First-principles data

rutile TiO2 in P42/mnm, (001) surface, 5.9 Å film | PBE+U | VBM depth below vacuum: 6.77 eV; vs experiment: ionisation energy = 7.36 eV (single crystal, (001) face, photoelectron spectroscopy)